Computed values

TiV₃O₆ (space group R3) (-0.5% equibiaxial strain in (0001)) was studied in HSEsol, where its net magnetic moment μ equals 0.10 μB/atom. Within HSE06, rutile NiF2 (space group P42/mnm) (+0.8% biaxial strain in the (001) plane) is found to have a net magnetic moment μ of 0.00 μB/atom. Within PBE, Sc₂Co₂Ni (space group Cmce) is found to have a net magnetic moment μ of 0.00 μB/atom. La₂Co₂AlAs (space group P4mm) was studied in PBEsol, where its net magnetic moment μ equals 0.15 μB/atom. Within LDA, Co5Cu (space group P-6m2) (+1.5% biaxial strain in the (0001) plane) is found to have a net magnetic moment μ of 1.29 μB/atom. Ag₃CdNiSe₄ (space group P4̄3m) (FM) was studied in PBEsol, where its net magnetic moment μ equals 0.11 μB/atom. Tl2Mn3O7 (space group P-1) was studied in r2SCAN, where its net magnetic moment μ equals 0.75 μB/atom. L11 PtCo was studied in WC, where its net magnetic moment μ equals 1.08 μB/atom. In experiments on PtCo (tetragonal, P4/mmm), the saturation moment per atom is 1.18 μB. Within PBEsol, a 2D slab of ordered MnPS₁.₅Te₁.₅ (biaxially strained in plane by +4%) is found to have a net magnetic moment μ of 0.86 μB/atom. LiNi₂Si₃ (space group I4₁/amd) was studied in PBE, where its net magnetic moment μ equals 0.00 μB/atom. Within PBE, LaFePtGe₂ (space group I4̄m2) (-1.5% equibiaxial strain in (001)) is found to have a net magnetic moment μ of 0.48 μB/atom. MnFePt₆ (space group P4/mmm) was studied in r2SCAN, where its net magnetic moment μ equals 1.24 μB/atom. NiFe (space group Pm3̄m) was studied in PW91, where its net magnetic moment μ equals 1.72 μB/atom. Measurements on Fe0.5Ni0.5 (alloy, Fm-3m) find a saturation moment per atom of 1.69 μB (experimental value quoted from Swartzendruber et al.). CsTiCl₃ (space group P6₃/mmc) was studied in r2SCAN (remark: doubtful), where its net magnetic moment μ equals 0.40 μB/atom. CrTaTe₄ (space group P2/m) (↑↓↑↓ spin stacking of (001) planes) was studied in rev-vdW-DF2, where its net magnetic moment μ equals 0.00 μB/atom. CuMnSb (space group I4̄m2) (-1% equibiaxial strain in (100)) was studied in PBE, where its net magnetic moment μ equals 0.00 μB/atom. YCo₃ (space group R3̄m) was studied in PBEsol, where its net magnetic moment μ equals 0.82 μB/atom. In the lab, it shows a net moment of 0.45 μB/atom (by vibrating-sample magnetometry, on a powder). WVS₂Se₂ (space group P3m1) (+2% biaxial strain in (0001), no Poisson relaxation) was studied in SCAN, where its net magnetic moment μ equals 0.16 μB/atom. Within LDA, Cu₂InGaO₅ (space group P6₃/mmc) is found to have a net magnetic moment μ of 0.00 μB/atom. MnZnS₂ (space group Cm) (+2% equibiaxial strain in (010)) was studied in PBEsol, where its net magnetic moment μ equals 0.00 μB/atom. Within rev-vdW-DF2+U, KNaNiF₄ (space group I4mm) (uniaxial [110] strain of +2%) is found to have a net magnetic moment μ of 0.29 μB/atom. CoNiAl₂ (space group P4/mmm) was studied in LAK, where its net magnetic moment μ equals 0.22 μB/atom. Within PBE, FeCoPtNi (space group Pmmm) (+1.5% biaxial strain in (001), no Poisson relaxation) is found to have a net magnetic moment μ of 1.46 μB/atom. In the lab, unstrained FeCoPtNi (alloy, Fm-3m) shows a saturation moment per atom of 1.452 μB (50 K, isothermal magnetization). Within AM05, H₄CoO₂BrCl (space group Cm) (FM) is found to have a net magnetic moment μ of 0.33 μB/atom.